[spline MEAM (force field)] hexagonal Ti [#191], uniaxial strain ε = -1.2% along [1-100]: V/N = 17.2 Å³/atom [experimental value: unstrained Ti (P63/mmc): volume 17.64 Å³/atom (diffraction)]
[mBEEF] monoclinic Ag3BiS2Te2 [#5]: V/N = 29.2 Å³/atom
[PBEsol] cubic HgO2 [#205], at 15 GPa: V/N = 12.2 Å³/atom [experimental value: HgO2 (Pbca) at ambient pressure: volume 14.62 Å³/atom (diffraction)]
[MACE-MPA-0 (machine-learned potential)] rhombohedral Li2CaPbBr6 [#146]: V/N = 29.7 Å³/atom
[LDA] tetragonal YScV2O8 [#82], -0.75% equibiaxial strain in (001): V/N = 10.5 Å³/atom
[HSE06] tetragonal ZrRh2Cu [#123]: V/N = 14.7 Å³/atom
[PET-OMat-S (machine-learned potential)] tetragonal FeNi2Cu [#123]: V/N = 11.2 Å³/atom
[PBEsol] vacancy-ordered double perovskite Rb2TiCl6: V/N = 27.0 Å³/atom [experimental value: volume 27.13 Å³/atom (diffraction)]
[r2SCAN] rhombohedral B2AsSb [#160]: V/N = 15.9 Å³/atom
[MACE-MPA-0 (machine-learned potential)] rhombohedral GeSi8C [#160]: V/N = 18.8 Å³/atom
[optB88-vdW] tetragonal BaMgAsBr [#129]: V/N = 29.6 Å³/atom
[PET-OMAD-S (machine-learned potential)] Ca6S5Se [C2/m], at 8 GPa: V/N = 20.4 Å³/atom
[r²SCAN-L] Zr3Ag [Pm-3n]: V/N = 21.5 Å³/atom [experimental value: Zr3Ag (P4/mmm): volume 20.78 Å³/atom (diffraction)]
[PBEsol] cubic FeRhCoSi [#216], uniaxial strain ε = +2% along [001]: V/N = 11.7 Å³/atom
[r²SCAN+SOC] orthorhombic V6MoRh [#65]: V/N = 13.5 Å³/atom
[SG4] rock-salt SnTe [Fm-3m]: V/N = 30.5 Å³/atom [experimental value: volume 31.55 Å³/atom (diffraction)]
[PBEsol] monoclinic Li3TaO4 [#12], +1% equibiaxial strain in (001): V/N = 9.4 Å³/atom [experimental value: unstrained Li3TaO4 (C2/c): volume 9.39 Å³/atom (diffraction)]
[LDA] hexagonal Cs2NaP [#194] (remark: doubtful: it relaxed to a cell whose proportions differ from the given one's by over 8%): V/N = 34.5 Å³/atom
[PET-MAD-S 1.6 (machine-learned potential)] rhombohedral PbSnSSe [#166], -1% equibiaxial strain in (0001): V/N = 26.9 Å³/atom
[PBEsol] orthorhombic ordered Al0.5In0.5P0.25As0.25Sb0.5 [#42]: V/N = 27.7 Å³/atom
[PBEsol] hexagonal CsRbS [#194]: V/N = 33.9 Å³/atom
[CHGNet 0.3.0 (machine-learned potential)] orthorhombic Hf3ScCo2 [#42]: V/N = 17.9 Å³/atom
[r2SCAN] rhombohedral In3B2As4Sb [#160]: V/N = 23.6 Å³/atom
[HSE06] kotulskite (PdTe) [#194], +1.2% equibiaxial strain in (10-10): V/N = 21.5 Å³/atom [experimental value: unstrained PdTe (P63/mmc): volume 21.17 Å³/atom (diffraction)]